Nb-Rh compound NbRh (No. 10), under 9 GPa by r2SCAN → maximum first-shell bond length around rhodium 2.870 Å, relative change in volume ΔV/V0 -3.574 %
Rh3Zn2Sb (P-3m1), +3% uniaxial strain along [11-20], other dimensions held by HSE06 → calculated Eg 0.0 eV
ordered In0.6Al0.4P0.6Sb0.4 (No. 44) by r2SCAN+D3(BJ) → ΔHf -0.3 eV/atom
sodium copper titanium sulfide (NaCu3TiS4) (No. 215) by PBEsol → ε(0) 7
ordered IrPTe0.75S0.25 (No. 146) by HSE06 → ρ_calc 10.33 g/cm3, mean distance to the closest neighbouring atom 2.378 Å, lattice parameter along the a axis 8.367 Å, c-axis lattice parameter 10.40 Å, average distance from Te to its 4 nearest neighbors 2.556 Å, average distance from S to its 4 nearest neighbors 2.482 Å
silver gold oxide (AgAuO2) (No. 63) by HSE06 → calculated minimum direct band gap 2.376 eV
ordered CaAuAs0.75P0.25 (No. 8) by PBEsol → transverse sound velocity vt of the polycrystalline aggregate 2.095 km/s, elastic Debye temperature θD 250.5 K
platinum tin phosphide (Pt5SnP) (No. 123) by r2SCAN → ΔHf -0.4 eV/atom
niobium titanium germanide (NbTi3Ge2) (No. 107) by r2SCAN → mean atomic volume 16 Å³/atom
silver aluminum selenide (No. 84) by vdW-DF3-opt1 → mean atomic volume 28 Å³/atom [experimental value: AgAlSe2 (I-42d): volume 23.83 Å³/atom (diffraction)]
ramsdellite titanium dioxide by vdW-DF3-opt1 → mean atomic volume 11 Å³/atom [experimental value: volume 11.43 Å³/atom (diffraction)]
nickel gallium silicide (Ni2Ga2Si) (No. 164) by PET-OMat-S (machine-learned potential) → stiffness matrix element C44 62.32 GPa, ν_VRH 0.291, vL (polycrystal) 5.578 km/s, transverse sound velocity vt of the polycrystalline aggregate 3.030 km/s, elastic Debye temperature θD 423.0 K
Cd-Ag compound Cd2Ag3 (No. 71) by r2SCAN → maximum first-shell bond length around cadmium 3.092 Å
ruthenium zirconium nitride (Ru2ZrN) (No. 65) by HISS (remark: doubtful) → mean Fermi speed 3.789 10⁵ m/s
cesium gadolinium sulfide (CsGdS2) (No. 194) by MS-B86bl → largest on-site spin moment 6.826 μB
potassium yttrium sulfide (KYS2) (No. 166), +2% biaxial strain parallel to (11-20), zero out-of-plane strain by PBEsol (remark: without LO-TO splitting) → highest phonon wavenumber at q = 0 (without LO–TO splitting) 260 1/cm
Mg2PbSiP4 (I-4), on the lattice of Mg2PbSiAs4 by r2SCAN (remark: without LO-TO splitting) → highest phonon wavenumber at q = 0 (without LO–TO splitting) 401 1/cm
NbCo2 (Immm) by optB88-vdW → density of electronic states g(E) within roughly 0.2 eV on either side of the Fermi level 1.420 states/eV per atom, mean Fermi speed 2.318 10⁵ m/s, spin polarization P close to the Fermi level -43.65 %, largest on-site spin moment 0.874 μB
Ti-Ru-Rh-Al compound Ti2Ru4RhAl3 (No. 99) by PET-OMat-S (machine-learned potential) (remark: without LO-TO splitting) → highest phonon wavenumber at q = 0 (without LO–TO splitting) 361 1/cm
Sr-Cu compound Sr2Cu (No. 58), lattice fixed to that of Sr2Au by PBEsol → minimum optical phonon frequency ω_min at the Γ point (imaginary modes negative) 33.15 1/cm
copper mercury indium selenide (CuHg2InSe4) (No. 121) by PET-OMat-S (machine-learned potential) → Voigt–Reuss–Hill shear modulus 17.39 GPa, Young's modulus (Voigt–Reuss–Hill average) 46.40 GPa, stiffness matrix element C11 59.55 GPa, stiffness matrix element C12 39.20 GPa, stiffness matrix element C13 40.38 GPa, stiffness matrix element C33 59.79 GPa
AuNCO (No. 63), lattice fixed to that of AgNCO by r2SCAN+D3(BJ) → mean distance to the closest neighbouring atom 1.407 Å, ⟨d⟩ from the Au site to its 2 NNs 2.042 Å
Ge3TeSe8 (No. 166) by r2SCAN+rVV10 → density of electronic states g(E) within roughly 0.4 eV on either side of the Fermi level 0.227 states/eV per atom
Zr2AgSi (P4/mmm) by HSE06 (remark: without LO-TO splitting) → highest phonon wavenumber at q = 0 (without LO–TO splitting) 349 1/cm
BeZn2Se2Te (No. 156) by HSE06 → ΔHf -0.8 eV/atom
beryllium copper tin telluride (BeCu2SnTe4) (No. 82) by MACE-MPA-0 (machine-learned potential) → mean atomic volume 28 Å³/atom
magnesium sodium indium selenide (Mg2NaInSe4) (No. 8), lattice fixed to that of Mg2AgInSe4 by HSE06 → calculated Eg 2.1 eV
BaCa2Bi2 (P-3m1) by PET-MAD-S 1.6+D3(BJ) (machine-learned potential) (remark: without LO-TO splitting) → highest phonon wavenumber at q = 0 (without LO–TO splitting) 176 1/cm
Zn6S5O (No. 6) by LDA (remark: doubtful: it includes the strain energy of another functional's geometry) → ΔHf -1.0 eV/atom
Ru-Ni-Al compound Ru2NiAl3 (No. 65) by HISS → calculated Eg 0.0 eV
Ag2InBS4 (I-4) by PET-OMat-S (machine-learned potential) → ΔHf -0.3 eV/atom
Al4NP3 (No. 115) by SG4 (remark: doubtful) → electron effective mass m* 0.23 m₀